DFT results

orthorhombic SiSe$_2$ (space group Ibam), -1.5% (001) biaxial strain
functional: CHGNet 0.3.0+D3(BJ) (machine-learned potential)
lowest optical phonon at the zone centre (negative if imaginary): 46.42 cm⁻¹

Li2SrTa2Te7 (space group I4/mmm)
functional: r2SCAN
formation energy: -0.5 eV/atom

BaSrIrO$_4$ (space group I4mm), +2.4% (001) biaxial strain
functional: PBEsol
lattice constant a: 4.039 Å
lattice constant c: 12.72 Å
density: 7.698 g/cm³
mean distance to the nearest neighbour: 2.159 Å
shortest distance from O to its first shell of neighbours: 2.024 Å
longest distance from O to its first shell of neighbours: 2.055 Å

Ni$_2$SeTe, two-dimensional (2D) nanosheet, +2.4% uniaxial strain along the shortest lattice vector
functional: rSCAN
remark: doubtful
work function: 5.1 eV

HfZrO$_4$ (space group Pc), +1% (010) biaxial strain
functional: PBEsol
volume: 11 Å³/atom

β-GeBr$_4$, (001) plane strained biaxially by +4.5%, remaining dimensions unchanged
functional: r2SCAN+D3(BJ)
computed smallest direct gap: 3.468 eV

SnWO$_5$ (space group Cm)
functional: PBEsol
formation energy: -1.9 eV/atom

Ag3Sb (space group Pmm2), -2% uniaxial strain along [001]
functional: PBEsol
volume: 19 Å³/atom
expt.: unstrained Ag3Sb (Pmm2): volume = 18.69 Å³/atom (diffraction)